DFT results

Q: What does GGA-PBEsol give for Ni₅Co₄FeMn₂ (Pmm2) (-1.5% biaxial strain in the (001) plane)?
A: The volume is 10.4 Å³/atom.

As measured, unstrained Na2O (Fm-3m) has a volume of 14.25 Å³/atom (diffraction).
Q: What does HSE give for Na2O (Fd-3m) (-1% biaxial strain in the (111) plane)?
A: The volume is 40.4 Å³/atom.

Task: estimate the r²SCAN result for CoCuIn (I4mm) (at 4 GPa).
Answer: volume 13.5 Å³/atom

Task: estimate the r²SCAN result for In₃S (Imm2).
Answer: volume 26.6 Å³/atom

Task: estimate the GGA-PBEsol result for AlIn₂BN₄ (Pm).
Answer: volume 11.4 Å³/atom

Q: What does PET-OMat-S (machine-learned potential) give for SnGe₁₁ (C222)?
A: The volume is 25.0 Å³/atom.

Task: estimate the rev-vdW-DF2 result for GaBrF (P1̄).
Answer: volume 21.7 Å³/atom

Q: What does GGA-PBEsol give for YGe₂TaO₈ (I4̄m2) (+4.5% uniaxial strain along [001])?
A: The volume is 12.1 Å³/atom.

Task: estimate the GGA-PBEsol result for PbMg2S3 (P3m1).
Answer: volume 25.9 Å³/atom

Q: What does MACE-MPA-0 (machine-learned potential) give for Zn₄PbSSe₄ (R3m)?
A: The volume is 20.6 Å³/atom.

As measured, unstrained UPtSn (F-43m) has a volume of 24.14 Å³/atom (diffraction).
Q: What does r²SCAN give for UPtSn (P-62m) (+1% uniaxial strain along [1-100])?
A: The volume is 22.7 Å³/atom.

Task: estimate the HSE result for Cu7Al (Fm-3m).
Answer: volume 12.2 Å³/atom